{"formula": "rutile-type NiF2", "case": "+1.6% biaxial strain in the (001) plane", "xc": "MACE-MPA-0 (machine-learned potential)", "remark": "without LO-TO splitting", "highest Γ-point phonon frequency [cm-1]": 458}
{"formula": "δ-WN", "case": "-1.6% uniaxial strain along [1-100]", "xc": "PBE", "remark": "without LO-TO splitting", "highest Γ-point phonon frequency [cm-1]": 460}
{"formula": "MnFeNi2", "sg": "I-4m2", "xc": "MEAM (force field)", "remark": "without LO-TO splitting", "highest Γ-point phonon frequency [cm-1]": 267}
{"formula": "Cs4HfPbCl12", "sg": "R-3m", "xc": "PET-OMat-S (machine-learned potential)", "remark": "without LO-TO splitting", "highest Γ-point phonon frequency [cm-1]": 313}
{"formula": "CoSO4", "sg": "Cmcm", "case": "at 3 GPa", "xc": "PET-OMat-S (machine-learned potential)", "remark": "without LO-TO splitting", "highest Γ-point phonon frequency [cm-1]": 1166}
{"formula": "Co7Pd3", "sg": "P3m1", "xc": "PET-OMat-S (machine-learned potential)", "remark": "without LO-TO splitting", "highest Γ-point phonon frequency [cm-1]": 287}
{"formula": "Fe2Co3Ni3", "sg": "Pmmm", "xc": "MEAM (force field)", "remark": "without LO-TO splitting", "highest Γ-point phonon frequency [cm-1]": 302}
{"formula": "Sc2GaN3", "sg": "P-3m1", "case": "on the lattice of Sc2AlN3", "xc": "PBE", "remark": "without LO-TO splitting", "highest Γ-point phonon frequency [cm-1]": 664}
{"formula": "alpha-quartz SiO2", "sg": "P3221", "case": "-3% biaxial strain in the (0001) plane", "xc": "non-SCC DFTB (tight binding)", "remark": "without LO-TO splitting", "highest Γ-point phonon frequency [cm-1]": 1167, "experiment": "unstrained SiO2 (P3221): highest zone-centre phonon 1157 cm⁻¹ (1.5 K, infrared reflectivity fit)"}
{"formula": "Sb3NTe3", "sg": "P-62m", "xc": "PET-OMat-S (machine-learned potential)", "remark": "without LO-TO splitting", "highest Γ-point phonon frequency [cm-1]": 715}
{"formula": "wurtzite GaAs", "sg": "P63mc", "xc": "PBE", "remark": "without LO-TO splitting", "highest Γ-point phonon frequency [cm-1]": 258, "experiment": "GaAs (P63mc): highest zone-centre phonon 267 cm⁻¹ (nanostructure, Raman scattering at room temperature)"}
{"formula": "ordered Ba0.5Ca0.5CO3", "sg": "R-3m", "xc": "PBEsol+D3(BJ)", "remark": "without LO-TO splitting", "highest Γ-point phonon frequency [cm-1]": 1475, "experiment": "Ba0.5Ca0.5CO3 (P21/m): highest zone-centre phonon 1511 cm⁻¹ (295 K, Raman scattering)"}